First-principles data

Formula & Space group & Case & measured & Theory & Remark & Result \\
\hline
BaPt2Zn2 & I4/mmm & (100) surface, 8.6 Å film & - & HSE12s & doubtful: it includes the strain energy of another functional's geometry & specific surface energy 0.91 J/m2 \\
Ag3 Ga1 Y4 & R$\bar{3}$m, rhombohedral & neutral silver antisite on the yttrium site (AgY) (next to 5 Ag and 3 Ga), 32 atoms/cell & - & rMS-RPBEl & - & density of states within about 0.4 eV of the Fermi energy 0.708 states/eV per atom \\
(100)-oriented Co1 Cu3 Ti4 surface & I4mm, tetragonal & 6.4 Å thick film & - & PBEsol & - & specific surface energy 1.98 J/m2 \\
BaCuSi & P4/nmm & neutral H interstitial, 24-atom cell, from the pure elements & - & PBEsol & - & formation energy E$_f$ -0.37 eV \\
Cr1 Pd5 Ru3 & Imm2, orthorhombic & - & - & MS-B86bl & - & calculated band-gap energy 0.00 eV \\
La1 Ni1 Sb1 & P6$_3$/mmc, hexagonal & lead atom occupying an antimony lattice site (PbSb), 1 in every 8 substituted & - & HSE06 & - & ΔE$_{sub}$ 1.65 eV \\
(010)-oriented Ga1 Mn1 Ni3 surface & C2/c, monoclinic & 12.9 Å thick film & - & PBEsol & - & magnetization M 0.81 μB per atom \\
Mn1 O6 Sr2 Te1 & I4/m, tetragonal & - & - & r2SCAN & not the ground state & largest atomic spin magnetic moment 4.309 μ_B \\
L12 FePd$_3$ & - & scandium atom occupying an iron lattice site (ScFe), 1 in every 8 substituted & - & PBEsol+DMFT & - & highest long-lived on-site d-electron moment in the paramagnetic (PM) phase 2.986 μ_B; largest instantaneous d-electron local moment 3.101 μ_B \\
Ga3 Ir1 Sc1 Sn2 Y2 & Amm2, orthorhombic & - & - & PET-MAD-S 1.6 (machine-learned potential) & - & bulk modulus B$_0$ 75 GPa \\
(010)-oriented La3 Ni1 Si3 surface & Imm2, orthorhombic & 10.8 Å thick film & - & EV93 & - & vacuum work function 3.21 eV \\
Bi2 Ge1 Se4 & R3m, rhombohedral & 2D form, 1-layer & - & TPSS & doubtful & electron affinity χ 4.81 eV \\
(110)-oriented Mo3 Ta1 Ti2 surface & P4mm, tetragonal & 6.7 Å thick film & - & PBEsol & - & density of states within about 0.2 eV of the Fermi energy 1.046 states/eV per atom \\
MnPd2Al4 & C2/m & - & - & AM05 & - & density of states within about 0.4 eV of the Fermi energy 0.544 states/eV per atom; spin polarization around the Fermi energy -44.41 %; largest atomic spin magnetic moment 2.744 μ_B \\
CuZrP2 & P4/nmm & (100) surface, 8.9 Å film & - & PBEsol & - & vacuum work function 4.60 eV \\
RuRhPt2Al4 & P4mm & - & - & BLYP & - & density of states within about 0.4 eV of the Fermi energy 0.293 states/eV per atom \\
Gd2 O4 Sr1 & Fd$\bar{3}$m, cubic & potassium atom occupying a strontium lattice site (KSr), 1 in every 4 substituted & - & PBEsol & - & unit-cell parameter a 9.861 Å; average distance from the dopant site to its 4 nearest neighbors 2.532 Å; lattice volume change on a per-atom basis 0.710 % \\
CaF2 & Fm-3m & Rh substituting for Ca, 1 in 8 & undoped CaF2 (Fm-3m): optical gap 11.11 eV (single crystal, synchrotron normal-incidence reflectance) & rMS-RPBEl & - & calculated largest energy gap near the Fermi level 2.567 eV; calculated E$_{LUMO}$ − E$_{HOMO}$ 2.421 eV \\
Ca1 La2 Mg1 & P4/mmm, tetragonal & strontium atom occupying a calcium lattice site (SrCa), 1 in every 8 substituted & - & r2SCAN & - & ΔE$_{sub}$ 0.22 eV \\
(010)-oriented Co1 Ni1 Ru1 surface & Pmm2, orthorhombic & 12.5 Å thick film & - & PBEsol & - & vacuum work function 4.87 eV \\
HfAuIn & I4/mmm & (110) surface, 9.5 Å film & - & HSE12 & doubtful: it includes the strain energy of another functional's geometry & specific surface energy 1.25 J/m2 \\
Ba3 Fe2 O9 Ti1 & P$\bar{3}$m1, trigonal & neutral lithium at an interstitial site (Li$_{i}$), 30-atom supercell, referenced to the pure elements & - & rSCAN & doubtful: it includes the strain energy of another functional's geometry & formation energy E$_f$ -1.21 eV \\
Pb4 S3 Se3 Sn2 & P1, triclinic & bismuth atom occupying a tin lattice site (BiSn) (next to 2 S and 4 Se), 1 in every 4 substituted & - & HSE06 & doubtful: it includes the strain energy of another functional's geometry & ΔE$_{sub}$ 0.62 eV \\
Ge1 Mn2 & P$\bar{6}$2m, hexagonal & - & - & MACE-MPA-0 (machine-learned potential) & doubtful: it relaxed to a cell whose proportions differ from the given one's by over 8% & formation energy -0.10 eV atom⁻¹ \\
Rh3 Ru11 & P3m1, trigonal & - & - & TPSS & doubtful: it includes the strain energy of another functional's geometry & formation energy 0.00 eV atom⁻¹ \\
(100)-oriented In3 Ru1 surface & Pnma, orthorhombic & 10.9 Å thick film & - & r2SCAN & - & specific surface energy 1.25 J/m2 \\
Ru2NiAl2 & I4mm & - & - & MGGAC & - & density of states within about 0.4 eV of the Fermi energy 0.961 states/eV per atom \\
Cd2HgS3 & P63mc & neutral H interstitial, 36-atom cell, from the pure elements & - & PET-OMat-S (machine-learned potential) & - & formation energy E$_f$ 0.60 eV \\
As3 Cu4 Ge1 Sr2 & C222, orthorhombic & lanthanum atom occupying a strontium lattice site (LaSr), 1 in every 6 substituted & - & PBEsol & doubtful: it relaxed to a cell whose proportions differ from the given one's by over 8% & density of states within about 0.4 eV of the Fermi energy 0.297 states/eV per atom \\
Al4 In2 P1 Sb5 & P1, triclinic & neutral antimony vacancy (VSb) (site 1 of 5), 24-atom supercell, referenced to the pure elements & - & HSE06 & doubtful: it includes the strain energy of another functional's geometry & formation energy E$_f$ 3.45 eV \\
antifluorite Na2Se & Fm-3m & P substituting for Se, 1 in 8 & - & r2SCAN & - & total spin magnetic moment of the cell 1.001 μ_B; largest atomic spin magnetic moment 0.335 μ_B \\
As1 Au1 Sn1 & P3m1, trigonal & aluminum atom occupying a tin lattice site (AlSn), 1 in every 9 substituted & - & BEEF-vdW & - & density of states within about 0.4 eV of the Fermi energy 0.485 states/eV per atom \\